Simulation summary

With DFT-LDA, we obtain for a 2D slab of CdGeBr$_{6}$ (No. 146) (2 layers) an ionization potential of 6.82 eV.
With HSE06@PBE, we obtain for a 2D slab of ordered Al$_{0.5}$In$_{0.25}$Ga$_{0.25}$Te$_{0.25}$Se$_{0.75}$ (No. 8) (2 layers) (remark: doubtful) an ionization potential of 6.04 eV.
With r²SCAN, we obtain for the (110) surface of LiAlH4 (P-43m) (14.2 Å film) an ionization potential of 7.14 eV.
Calculations on the (11-20) surface of GaVC2 (P63mc) (6.6 Å film) with WC yield an ionization potential of 4.38 eV.
Calculations on the zincblende CdS (110) surface (12.4 Å film) with HSE06@PBE yield an ionization potential of 6.65 eV. When CdS (phase not stated) is measured, the ionisation energy is 6.7 eV (single crystal, (110) face, 1x1 surface).
With HSE06@PBE, we obtain for a sheet of HfSSe (C2/m) (3 layers) an ionization potential of 6.14 eV.
Calculations on the (010) surface of NaNO2 (Imm2) (8.1 Å film) with BLYP yield an ionization potential of 5.85 eV.
With HSE06@PBE, we obtain for the BPC$_{2}$ (110) surface (No. 17) (11.4 Å film) an ionization potential of 5.20 eV.
With GGA-PBEsol, we obtain for the monoclinic GaAlO$_{3}$ (001) surface (5.6 Å film) an ionization potential of 6.70 eV.
With GGA-PBEsol, we obtain for a 2D slab of ordered GeS$_{0.25}$Se$_{0.5}$Te$_{0.25}$ an ionization potential of 4.27 eV.
Calculations on a sheet of MoAsF (R3m) (3 layers) with PBE+D3(BJ) (remark: doubtful) yield an ionization potential of 5.73 eV.
Calculations on the (11-20) surface of CdZnS2 (R3m) (6.0 Å film) with GGA-PBE yield an ionization potential of 5.97 eV.
With GGA-PBE, we obtain for the CsReN$_{2}$F$_{2}$ (001) surface (No. 15) (6.1 Å film) an ionization potential of 5.38 eV.
Calculations on the zincblende GaSb (110) surface (4.4 Å film) with DFT-LDA yield an ionization potential of 5.05 eV. Experiment gives it an ionisation energy of 4.91 eV ((110) face).
Calculations on the SnSeS (110) surface (No. 74) (13.5 Å film) with DFT-LDA yield an ionization potential of 5.99 eV.
With r²SCAN, we obtain for the rocksalt YN (001) surface (No. 225) (12.1 Å film) an ionization potential of 3.33 eV.
Calculations on the Li$_{2}$CaSiO$_{4}$ (100) surface (No. 121) (10.0 Å film) with r²SCAN yield an ionization potential of 7.10 eV.
Calculations on the cubic Na$_{3}$SbSe$_{4}$ (001) surface (11.1 Å film) with GGA-PBEsol yield an ionization potential of 5.72 eV.
Calculations on the ZnSiN$_{2}$ (11$\bar{2}$0) surface (No. 160) (4.6 Å film) with HSE06@PBE yield an ionization potential of 6.55 eV.
With r²SCAN, we obtain for a sheet of HfSn3S8 an ionization potential of 6.96 eV.
With r²SCAN, we obtain for the wurtzite BP (10$\bar{1}$0) surface (No. 186) (8.3 Å film) an ionization potential of 5.28 eV.
With PBE+D3(BJ), we obtain for a sheet of BiSbTe3 (R-3m) (3 layers) an ionization potential of 4.72 eV.
With GGA-PBEsol, we obtain for the A-type Y$_{2}$O$_{3}$ (11$\bar{2}$0) surface (5.5 Å film) an ionization potential of 3.89 eV.
With GGA-PBEsol, we obtain for the monoclinic In$_{2}$Ge$_{2}$O$_{7}$ (110) surface (15.7 Å film) an ionization potential of 7.41 eV.
With r²SCAN+rVV10, we obtain for the HfSnO$_{4}$ (010) surface (No. 65) (6.9 Å film) an ionization potential of 7.91 eV.
With HSE06@PBE, we obtain for the (0001) surface of alpha-quartz SiO2 (P3221) (9.1 Å film) an ionization potential of 9.73 eV. Experiment gives SiO2 (amorphous) an ionisation energy of 9.4 eV.
With HSE06@PBE, we obtain for a 2D slab of ordered AlSe$_{0.5}$S$_{0.5}$ (remark: doubtful) an ionization potential of 6.49 eV.
Calculations on the In$_{2}$NAs (100) surface (No. 31) (5.8 Å film) with GGA-PBEsol yield an ionization potential of 5.09 eV.
With GGA-PBEsol, we obtain for a 2D slab of 3R-MoS$_{2}$ (1 layer) an ionization potential of 5.99 eV. In experiments on MoS2 (2H monolayer, P63/mmc), the ionisation energy is 6.02 eV (monolayer, UPS).
Calculations on the ordered Sn$_{0.5}$Ge$_{0.5}$ (110) surface (No. 216) (6.6 Å film, hydrogen-capped) with DFT-LDA yield an ionization potential of 4.71 eV.
Calculations on the corundum-type In$_{2}$S$_{3}$ (10$\bar{1}$1) surface (5.5 Å film) with GGA-PBE yield an ionization potential of 6.10 eV.
Calculations on the (100) surface of AgCuS (Cmcm) (3.9 Å film) with DFT-LDA yield an ionization potential of 5.63 eV.